w-aluminum nitride; HSE06@PBE; computed bandgap: 5.5 eV; vs measured: band gap 6.02 eV
Pb₂HfSnO₆ (P4mm); PBE0; computed bandgap: 4.2 eV
W₂Mo₂S₃Se₅ (P3m1); PBE+D3(BJ); computed bandgap: 0.6 eV
MoWSe4, sheet; DFT (r2SCAN); computed bandgap: 1.7 eV
Cu₂GaAlSe₄ (I4̄), -1.5% uniaxial strain along [001], other dimensions held; DFT (PBE); computed bandgap: 0.5 eV; vs measured: unstrained CuAl0.5Ga0.5Se2 (alloy): band gap 2.21 eV (single crystal, 10 K, from A exciton series, wavelength-modulated reflectivity)
La2ScInO6 (P21/c), +3.38% shear strain between [010] and [001]; PBE0; computed bandgap: 5.8 eV
AlGa₃P₄ (P4̄3m), -1.2% biaxial strain in the (001) plane; DFT (r2SCAN); computed bandgap: 1.8 eV
Al₄N₃P (Pm); HSE06@PBE; computed bandgap: 1.4 eV
HfO2 (P42/nmc), -3% biaxial strain in the (001) plane; HSE06@PBE; computed bandgap: 6.5 eV; vs measured: unstrained HfO2 (phase not stated): band gap 5.68 eV
2H-copper aluminum oxide (P6₃/mmc); hybrid DFT (HSE06); computed bandgap: 3.6 eV
NbVWO₈ (Cm); hybrid DFT (HSE06); computed bandgap: 2.4 eV
LuIn₃ (Pm3̄m); vdW-DF-cx; computed bandgap: 0.0 eV; vs measured: band gap 0 eV (a metal, no gap)
Sn4GeSi7 (Pm); hybrid DFT (HSE06); computed bandgap: 0.8 eV
SiGe (Pmna); GW (G₀W₀@PBE); computed bandgap: 0.9 eV; vs measured: Si0.5Ge0.5 (alloy, amorphous): optical gap 1.45 eV (film, hydrogenated a-Si,Ge:H, about 50 at.% Ge, glow discharge, Tauc plot)
Al₂BN₃ (P6₃mc), at 8 GPa; HSE06@PBE; computed bandgap: 5.8 eV
YAlN₂ (R3m); DFT (PBE); computed bandgap: 1.8 eV
Be₅Pd (F4̄3m), -1% biaxial strain in the (110) plane; DFT (PBE); computed bandgap: 0.0 eV
MgZnO₂ (R3̄m); HSE06@PBE; computed bandgap: 4.5 eV; vs measured: Mg0.5Zn0.5O (alloy): band gap 4.5 eV (film, metastable solid solution)
MgScTe₂I (I4̄m2); GW (G₀W₀@PBE); computed bandgap: 1.9 eV
TaSiC₂ (P6₃mc), at 5 GPa; DFT (PBE); computed bandgap: 0.0 eV
Tl2Ga2SSe3 (P3m1); HSEsol (remark: doubtful: the step to a band edge, which was taken from another method's bands, may not hold here); computed bandgap: 0.5 eV
Ta2VNbO10 (Amm2), at 10 GPa; MS2; computed bandgap: 2.2 eV
Sn₄Ge₃Si₅ (Cm); DFT (PBE) (remark: doubtful: the gap is so narrow that the bands may be crossed or inverted); computed bandgap: 0.1 eV
NaCl-type calcium selenide; B3PW91; computed bandgap: 3.4 eV; vs measured: band gap 3.85 eV (NaCl type, single crystal, 2 K, indirect, X conduction band to Γ valence band)